HSE06 hybrid DFT run on RbEuAsS3 (P21/c), neutral Eu vacancy, 24-atom cell finished: calculated widest band gap in the vicinity of the Fermi level = 1.952 eV, calculated HOMO-LUMO energy gap ΔEHL = 0.102 eV, cell spin magnetic moment = 19 μ_B, largest local spin magnetic moment μ_spin = 6.561 μ_B [lab value: undoped RbEuAsS3 (P21/c): band gap 2.0 eV]
HSE12 run on intermetallic Fe2Pd8Au(100) surface (C2/m, #12), film thickness 13.2 Å finished: near-Fermi-level density of states (DOS, window half-width ≈ 0.2 eV) = 0.261 states/eV per atom, largest local spin magnetic moment μ_spin = 3.914 μ_B
rVV10 run on gallium monochloride (C2/m, #12), point defect Cl_Ga⁰, periodic cell with 32 atoms finished: average outward relaxation of the first-neighbor shell around the defect = 0.118 Å, max. displacement of host atoms = 0.379 Å
rVV10 run on titanium ditelluride (R-3m, #166) (remark: doubtful: it relaxed to a cell whose proportions differ from the given one's by over 8%) finished: near-Fermi-level density of states (DOS, window half-width ≈ 0.4 eV) = 0.577 states/eV per atom
r2SCAN+D3(BJ) run on Mo2S3Te (C2/m, #12), 2D sheet, 1L nanosheet (remark: doubtful) finished: CBM depth below vacuum = 3.7 eV
r2SCAN meta-GGA run on intermetallic Rh4InSn6 (I-42m, #121) finished: mean atomic volume = 21 Å3/atom
r2SCAN meta-GGA run on intermetallic Ce2Ni2Sn (Immm, #71) (remark: doubtful: it includes the strain energy of another functional's geometry) finished: heat of formation = -0.5 eV per atom
TPSS run on Al7GeC4O4 (Cm, #8), dopants on nearby sites (remark: doubtful: it includes the strain energy of another functional's geometry) finished: defect pairing energy (negative when pairing is favourable) = -0.525 eV